Computed values

* cubic PdFe (Pm-3m): DFT (PBEsol) (remark: not the ground state; without LO-TO splitting) highest optical phonon frequency at Γ 180 1/cm
* rhombohedral RuCo2Ni2Si10 (R3m): PET-OMat-S (machine-learned potential) (remark: without LO-TO splitting) highest optical phonon frequency at Γ 379 1/cm
* Ta3Te4 (P63/m): MACE-MPA-0 (machine-learned potential) (remark: without LO-TO splitting) highest optical phonon frequency at Γ 177 1/cm
* trigonal AgLiCu2Te2 (P-3m1): PET-OMAD-S (machine-learned potential) (remark: without LO-TO splitting) highest optical phonon frequency at Γ 379 1/cm
* cubic Ba3CdF8 (Pm-3m): PET-MAD-S 1.6 (machine-learned potential) (remark: without LO-TO splitting) highest optical phonon frequency at Γ 340 1/cm
* half-Heusler LaPtBi (F-43m): DFT-LDA (remark: without LO-TO splitting) highest optical phonon frequency at Γ 138 1/cm
* tetragonal Sc2BGe2 (I4/mmm): SevenNet-0 (machine-learned potential) (remark: doubtful: it relaxed to a cell whose proportions differ from the given one's by over 8%; without LO-TO splitting) highest optical phonon frequency at Γ 864 1/cm
* SnSe2, freestanding sheet, +3% biaxial strain in its plane: MACE-MPA-0 (machine-learned potential) (remark: without LO-TO splitting) highest optical phonon frequency at Γ 206 1/cm
* ZnAl6SiN8 (Pm): PET-OMat-S (machine-learned potential) (remark: without LO-TO splitting) highest optical phonon frequency at Γ 851 1/cm
* t-Te: DFT-LDA (remark: without LO-TO splitting) highest optical phonon frequency at Γ 125 1/cm; vs experimental value: highest zone-centre phonon 142 cm⁻¹ (Raman)
* cubic SmLa (Pm-3m): SevenNet-0 (machine-learned potential) (remark: without LO-TO splitting) highest optical phonon frequency at Γ 67 1/cm
* PbGeSi2O8 (P3): MACE-MPA-0 (machine-learned potential) (remark: without LO-TO splitting) highest optical phonon frequency at Γ 1089 1/cm